Compound, Symmetry, Case, measured, Method, Remark, Result
MnCl2, -, sheet, -, DFT-PBE, not the ground state, mean in-plane stiffness (2D Young's modulus) 30.67 N/m; largest on-site spin moment 4.447 μ_B
ordered Sc0.25Ga0.25Al0.5N, P2/m, -, -, DFT-PBE, doubtful: it includes the strain energy of another functional's geometry, enthalpy of formation -1.00 eV per atom
Zr4GeAlC2, P-6m2, -, -, DFT-PBE, -, "volumetric mass density 5.959 g/cc; average nearest-neighbor distance 2.471 Å; lattice constant a 3.330 Å; length of lattice vector c 14.17 Å; ⟨dNN⟩ (Ge site, 12-fold coordination) 3.124 Å"
ordered Cs0.5K0.5F, P4/mmm, -, -, PET-MAD-S 1.6 (machine-learned potential), -, elastic tensor component C44 6.29 GPa; ν (Hill average) 0.307; longitudinal sound speed in the polycrystalline material 3.319 km/s; vt (polycrystal) 1.752 km/s; Debye temperature derived from elastic moduli 203.2 K
VTaO4, Cmmm, (010)-layered antiferromagnetic order, -, DFT-PBE, -, calculated bandgap 0.00 eV
CuAu-I ordered In0.5Ga0.5As, -, +0.8% equibiaxial strain in (001), -, DFT (LDA), -, average volume per atom 25.1 Å^3/atom
ordered W0.75Mo0.25S2, P-6m2, uniaxial strain ∥ [0001]: +2.4%, -, GFN1-xTB (tight binding), -, energy difference ΔE with respect to the unstrained lattice 2.217 meV/atom; tension-positive uniaxial stress 1.595 GPa
GeSi2C2, R3m, at 1 GPa, -, DFT (LDA), -, density of electronic states g(E) within roughly 0.2 eV on either side of the Fermi level 0.205 states/eV per atom
Li2HOCl, Pnma, -, -, DFT-PBEsol, -, lattice constant a 9.649 Å; cell length b 5.410 Å; length of lattice vector c 5.544 Å; volumetric mass density 1.523 g/cc; average nearest-neighbor distance 1.612 Å
ordered AgCl0.25I0.75, P3m1, -, -, PET-MAD-S 1.6+D3(BJ) (machine-learned potential), -, lowest zone-centre optic mode frequency (negative when imaginary) 16.38 1/cm
Al8CuPtIr2, C222, uniaxial strain ∥ [001]: +1.2%, -, MACE-MPA-0 (machine-learned potential), -, energy difference ΔE with respect to the unstrained lattice 1.286 meV/atom; tension-positive uniaxial stress 2.191 GPa
Al2InAsP2, Cm, -, -, DFT-PBEsol, -, lowest zone-centre optic mode frequency (negative when imaginary) 77.43 1/cm; average ε∞ 9.597; mean long-wavelength refractive index 3.098
GeSiO4, I41md, +0.5% uniaxial strain along [110], -, revPBE+D3(BJ), -, CBM effective mass 0.33 mₑ
NiWO4 (nickel tungstate), P2/c, -, volume 10.65 Å³/atom (diffraction), DFT (r2SCAN), -, average volume per atom 10.6 Å^3/atom
ordered Hf0.6Zr0.4Se2, P-3m1, "(0001)-plane biaxial strain: +1%, cell clamped out of plane", -, MACE-MPA-0+D3(BJ) (machine-learned potential), -, lowest zone-centre optic mode frequency (negative when imaginary) 12.04 1/cm
AsSbI6, R3, -, -, PET-MAD-S 1.6+D3(BJ) (machine-learned potential), -, enthalpy of formation -0.56 eV per atom
AlGa5N6, P3m1, "(10-10)-plane biaxial strain: -3.6%, cell clamped out of plane", -, DFT (r2SCAN), -, εs 8.7
PbGeAs2, R3m, -, -, r²SCAN+rVV10, -, density of electronic states g(E) within roughly 0.2 eV on either side of the Fermi level 0.105 states/eV per atom
GeCrTe3, -, sheet, -, DFT-PBE, -, VBM depth below vacuum 4.96 eV
MoSi3C4, P3m1, shear strain of +4.5% between the [11-20] and [1-100] directions, -, DFT (r2SCAN), -, average nearest-neighbor distance 1.891 Å; distance from carbon to the closest atom in its first coordination shell 1.871 Å; largest C–ligand distance in the first coordination shell 2.120 Å
SnSe2, -, sheet, -, revPBE, -, electron affinity (EA) 5.16 eV
ZnSn3O4, P4mm, at 3 GPa, -, r²SCAN+rVV10, -, lattice constant a 3.788 Å; length of lattice vector c 8.741 Å; volumetric mass density 6.429 g/cc; average nearest-neighbor distance 2.116 Å; distance from tin to the closest atom in its first coordination shell 2.185 Å; largest Sn–ligand distance in the first coordination shell 2.230 Å
Ni13Y3B2, P6/mmm, at a pressure of 1.5 GPa, "Ni13Y3B2 (phase not stated) at ambient pressure: saturation moment per atom 0.0139 μB (5 K, in 5 T, weak ferromagnetism)", DFT (LDA), -, net spin moment 0.00 μ_B/atom
NiMnV2, P4/mmm, -, -, vdW-DF-cx, -, average volume per atom 11.7 Å^3/atom